* C49 ZrSi$_2$: DFT-PBEsol cell volume per atom 16.3 Å^3/atom [measured: volume 16.79 Å³/atom (diffraction)]
* PdCrO$_2$ (space group R$\bar{3}$m, #166): revPBE shear modulus (isotropic average) 61.6 GPa, Young's modulus of a randomly oriented polycrystal 163 GPa, isotropic Poisson ratio ν 0.326, elastic stiffness c11 208 GPa, elastic stiffness c12 87.2 GPa, elastic stiffness c13 121 GPa
* wolframite-type InNbO$_4$: DFT-r2SCAN ΔH$_f$ -2.52 eV atom⁻¹
* 2H-ZnS: rev-vdW-DF2 theoretical E$_g$ (direct) 2.04 eV [measured: band gap 3.91 eV (2H, 2 K, gap at Gamma)]
* CsCl-type HoRh: r²SCAN+D4 (remark: 4f moments left out) Rh spin magnetic moment m$_s$ 0.00 μ_B
* CuAl2-type Mn$_2$B: r²SCAN+D3 ΔH$_f$ -0.31 eV atom⁻¹ [measured: formation enthalpy -91.6 kJ/mol (tetragonal, 298 K)]
* monazite LaPO$_4$: revPBE+D3 ΔH$_f$ -3.00 eV atom⁻¹ [measured: formation enthalpy -1994 kJ/mol, or -3.445 eV/atom (powder, 298 K, oxide melt solution calorimetry)]
* C40 CrSi$_2$ (space group P6$_2$22, #180): revTPSS ΔH$_f$ -0.52 eV atom⁻¹ [measured: formation enthalpy -80 kJ/mol (298 K)]